Formula & Symmetry & Case & Method & Result & measured \\
\hline
NdBO3 & Pnma & - & DFT-r2SCAN & volume 11.8 Å³ per atom & volume = 11.73 Å³/atom (diffraction) \\
RbSnSiH & P3m1, no. 156 & temperature: 300, bands: hse06, carriers: electrons, doping: 19 & strained cells' levels (r²SCAN, without spin-orbit coupling) & electrons' deformation potential 6.4 eV & - \\
BaPd3Zn2 & P6/mmm & - & DFT-r2SCAN & density 8.57 g/cm³; energy above competing phases -57 meV/atom; cohesive energy 3.54 eV/atom; states at Fermi level 0.28 per eV per atom & - \\
CsBa2GeS4Cl & P21/c & - & DFT-HSE06 & calculated least direct gap 3.80 eV & - \\
PaOsSn & P-62m & - & DFT-r2SCAN & density 14.13 g/cm³; energy above competing phases -107 meV/atom; cohesive energy 6.29 eV/atom; states at Fermi level 0.35 per eV per atom & - \\
CaLaO(BO3) & Pmm2, no. 25 & - & DFT-r2SCAN & density 4.23 g/cm³; energy above competing phases 321 meV/atom; cohesive energy 6.37 eV/atom & - \\
K2Na2BaSb2 & R3m, no. 160 & - & r²SCAN+rVV10 & density 3.39 g/cm³; energy above competing phases 48 meV/atom; cohesive energy 2.45 eV/atom & - \\
TiTaMo3S10 & Cm, no. 8 & wavelength: 633, thickness: 10 & r²SCAN, from the optical spectrum & plasma energy of the free electrons 0.83 eV & - \\